GdAuTe2 (C2/m) / r²SCAN / crystallographic density Dx: 7.97 g cm⁻³ / decomposition energy (negative if stable): 97 meV atom⁻¹ / atomization energy per atom: 3.96 eV/atom
MgRh2P (Cmcm), (112) surface / r²SCAN / surface formation energy: 1.44 J/m^2
Ba3LaO4 (C2/m) / r²SCAN+rVV10 / mean atomic volume: 19.7 Å3/atom
Ca2YNbO6 (P2_1/c), (010) facet / r²SCAN / surface formation energy: 1.22 J/m^2
Ca2InRuO6 (C2/m), (111) facet / r²SCAN / surface formation energy: 1.24 J/m^2
Cu2BeSiTe4 (I-4), temperature: 300, bands: hse06, carriers: holes, doping: 19 / perturbation theory (r²SCAN) / electronic contribution to the dielectric constant as entered in AMSET: 10.5
LiTaF6 (R-3) / HSE / calculated direct band gap: 8.71 eV
SnVO4 (Cmmm) / HSE / mean atomic volume: 10.8 Å3/atom
chalcopyrite ZnSnP2 (I-42d), temperature: 300 / GGA-PBEsol / c-axis lattice thermal conductivity at 300 K (BTE, PBEsol): 39.93 W/(m·K) [expt.: thermal conductivity = 4.2 W/(m K) (polycrystal, 300 K, flash thermal diffusivity)]
Ge3P4 (P-43m) / harmonic phonons in HSE06 (as a correction to r²SCAN's) / average phonon frequency (HSE06): 247 cm⁻¹ / HSE06 zero-point energy: 45.9 meV atom⁻¹ / minimum phonon frequency over cell-doubling q-points from HSE06 (negative values denote imaginary frequencies): 58 cm⁻¹ / phonon ω_max (HSE06): 402 cm⁻¹ / HSE06 rms displacement of Ge along one axis at 0 K: 0.0408 Å / HSE06 mean force constant of Ge: 209 N/m
LuPdAl (P-62m) / r²SCAN / bulk modulus B0: 110 GPa
ordered GeTe0.5S0.5 (P2_1/m) / HSE (remark: without LO-TO splitting) / maximum zone-center phonon frequency (no LO-TO splitting): 304 cm⁻¹
Ta2Si (Pnma) / r²SCAN+rVV10 / net magnetic moment μ: 0.00 Bohr magnetons per atom
SrIrP (P2_13) / r²SCAN / net magnetic moment μ: 0.00 Bohr magnetons per atom
La2MgPdO6 (P2_1/c) / r²SCAN, from the elastic constants / longitudinal elastic wave velocity of the polycrystalline aggregate: 6.12 km/s / polycrystalline shear wave velocity vs: 3.35 km/s / Debye temperature θD calculated from elastic constants: 479 K
ordered Ga0.5Al0.5Sb (R3m) / r²SCAN / mean atomic volume: 29.2 Å3/atom
Sr2CaO3 (P-3m1) / r²SCAN / net magnetic moment μ: 0.00 Bohr magnetons per atom
Ag4CuBr5 (R3m) / HSE / highest Γ-point phonon frequency without LO–TO splitting (HSE06): 156 cm⁻¹ / IR intensity of the strongest mode (HSE06): 189 km/mol per formula unit / total IR intensity per unit volume (HSE06): 1.78 km/mol per Å³ / HSE06 intensity of the strongest IR band as a share of the total IR intensity: 36 %
Tl2Cu2ZrTe4 (C222), (010) surface / r²SCAN+rVV10 (remark: may be polar) / surface formation energy: 0.55 J/m^2
ordered Mg3In0.5Ga1.5 (P2_1/m) / r²SCAN / signed spin polarisation of the current (majority +, minority −): 0.00 % / smallest principal value of the plasma frequency tensor: 5.42 eV / largest plasma energy ħω_p along any direction: 6.31 eV / bulk resistivity times mean free path, ρ0λ: 13.0 10⁻¹⁶ Ω m² / resistivity–mean free path product along the most favorable axis: 11.8 10⁻¹⁶ Ω m² / ρ0λ along the worst transport axis: 15.1 10⁻¹⁶ Ω m²
K3Nb8O10F4 (P4mm) / r²SCAN (remark: the magnetic order is undecided) / maximum local magnetic moment: 0.11 μB / net magnetization: 0.01 T / abs(P(EF)): 13 % / energy gain of the FM state over the most stable alternative spin configuration: 1 meV per magnetic atom
CaZr2Ir2 (I4/mmm) / Ziman's formula (on r²SCAN's electron-phonon coupling, with PBEsol's spin-orbit correction) / r2SCAN phonon-limited temperature coefficient of resistivity α at 300 K with any correction for spin-orbit coupling: 0.353 % per K
Zr2MoO6 (P-1) / r²SCAN+U / formation enthalpy: -3.17 eV/atom
CuGe12Si16P3 (P1) / an optimally tuned hybrid with spin-orbit coupling / calculated E_gap: 0.48 eV
Ag6Cd (R-3), (40-41) facet / r²SCAN / surface formation energy: 0.98 J/m^2
Ca2Ni7 (R-3m) / r²SCAN (remark: the magnetic order is undecided) / net magnetic moment μ: 0.33 Bohr magnetons per atom
In2Ti2O7 (C2/m) / r²SCANh / calculated direct band gap: 4.70 eV / calculated E_gap with SO coupling: 4.70 eV / crystallographic density Dx: 4.86 g cm⁻³ / decomposition energy (negative if stable): 32 meV atom⁻¹
Cu2ZnSiSe2S2 (C2) / HSE / calculated direct band gap: 2.05 eV / crystallographic density Dx: 4.64 g cm⁻³ / decomposition energy (negative if stable): 11 meV atom⁻¹
Cu2CdSiSeS3 (Cm), (111) facet / r²SCAN / surface formation energy: 0.50 J/m^2
Y3GaSe2 (Immm) / r²SCAN / net magnetic moment μ: 0.00 Bohr magnetons per atom
BaCo(PO4)F (P2_12_12_1) / r²SCAN+U+rVV10 / mean atomic volume: 13.0 Å3/atom [expt.: volume = 13.10 Å³/atom (120 K, diffraction)]
Fe5O(PO4)3 (P2_1/m) / Meep, on r²SCAN+U with the gap of HSE06 / polarization extinction ratio (PER) of the wire grid at 193 nm: 6.5 dB / WGP transmission T (λ = 193 nm): 64 %